Simulation summary

formula; space group; case; experimental value; functional; remark; calculated minimum direct energy gap [eV]
NaBiTi2O6 (NBT); P4mm, tetragonal; -; NaBiTi2O6 (alloy, R3c): band gap 3.26 eV (diffuse reflectance); r2SCAN meta-GGA; doubtful: it relaxed to a cell whose proportions differ from the given one's by over 8%; 2.867
ZnSnSe2; P-6m2, hexagonal; -; -; HSE06@PBE; -; 0.975
LiCdPO4; I-4, tetragonal; -1.6% biaxial strain in the (110) plane; -; DFT (PBE); -; 3.747
In3GaSe4; P3m1; -; -; r²SCAN+D4; -; 0.768
ordered Ga0.5Al0.5N; P3m1, trigonal; -; -; PBE+D3; -; 2.579
ordered MoS1.75Se0.25; Pm, monoclinic; -4.5% biaxial strain in the (001) plane, other dimensions held; -; HSE06@PBE; -; 1.443
Mg4PBr5; P-62m, hexagonal; -; -; PBE0@PBE; -; 3.685
ordered Ge0.375Si0.625; Pmm2, orthorhombic; +2% biaxial strain in the (001) plane; -; PBE0; doubtful: the step to a band edge, which was taken from another method's bands, may not hold here; 1.479
MgPbO2; -; sheet; -; DFT (PBEsol); -; 3.295
Pb3F5Br; Cmc21, orthorhombic; at 4.5 GPa; -; BLYP; -; 3.853
NaSbTe2; R-3m, rhombohedral; on the lattice of AgSbTe2; unstrained NaSbTe2 (alloy, Fm-3m): band gap 0.47 eV; PW91; -; 0.779
Au4N3Cl3; C2, monoclinic; +2% uniaxial strain along [010]; -; DFT (PBEsol); -; 0.770
Ta3SbO10; P4mm, tetragonal; -; -; r2SCAN meta-GGA; -; 2.167
ordered CdS0.75Se0.25; Pm, monoclinic; -; -; DFT-LDA; -; 1.007
BiSb3Se2Te4; -; nanosheet, +0.5% biaxial strain in its plane; -; DFT (PBE); -; 0.958
Cd2Sn2S3Se; P1, triclinic; on the lattice of Pb2Sn2S3Se; -; PBE+SOC; -; 0.819
Co2GeS2Se; P21, monoclinic; -; -; DFT-LDA; doubtful: the gap is so narrow that the bands may be crossed or inverted; 0.473
YAl3B2N6; P3m1, trigonal; -; -; DFT (PBEsol); -; 2.499
InGaAl2N4; P-42m; +1% biaxial strain in the (001) plane, other dimensions held; -; PBE0; -; 3.712
LuYO2F2; R3m; -; -; HSE06 hybrid DFT; -; 6.861
ScInN2; R-3m; +2% biaxial strain in the (10-10) plane, other dimensions held; -; WC; -; 1.848
Janus SnSSe; P3m1, trigonal; -; -; LDA (VWN); -; 1.020
In4Br7; R-3m, rhombohedral; -; -; DFT (PBEsol); -; 2.176
Cd4GeSiO8; I-4, tetragonal; on the lattice of Zn4GeSiO8; -; HSE06 hybrid DFT; -; 2.935
BaSrTi2O6 (BST 50/50); P4/mmm, tetragonal; -1.5% uniaxial strain along [001]; BaSrTi2O6 (alloy, Pm-3m): smallest direct gap 3.96 eV (film, optical transmittance); DFT (PBE); -; 1.996
kesterite-type copper zinc tin sulfide; -; +1.6% uniaxial strain along [001]; -; GLLB-SC; -; 1.002
BaCaRe2H18; P-3m1, trigonal; -; -; DFT (PBE); -; 3.544
BaCaHf2O6; Pmm2, orthorhombic; -; -; HSE06@PBE; -; 5.731
wurtzite magnesium selenide; P63mc, hexagonal; +3.6% shear strain between [0001] and [11-20]; unstrained MgSe (zinc blende, F-43m): band gap 4.05 eV (300 K); GW (G0W0@PBE); -; 4.088
Na2TaNbO6; P4/mmm, tetragonal; -3% biaxial strain in the (001) plane, other dimensions held; -; HSE06@PBE; -; 3.998
Zn2As3I; C2/c; +1.5% uniaxial strain along [010], other dimensions held; -; HSE06@PBE; -; 1.867
SnPtS4; P-3m1; -; -; HSEsol; -; 2.070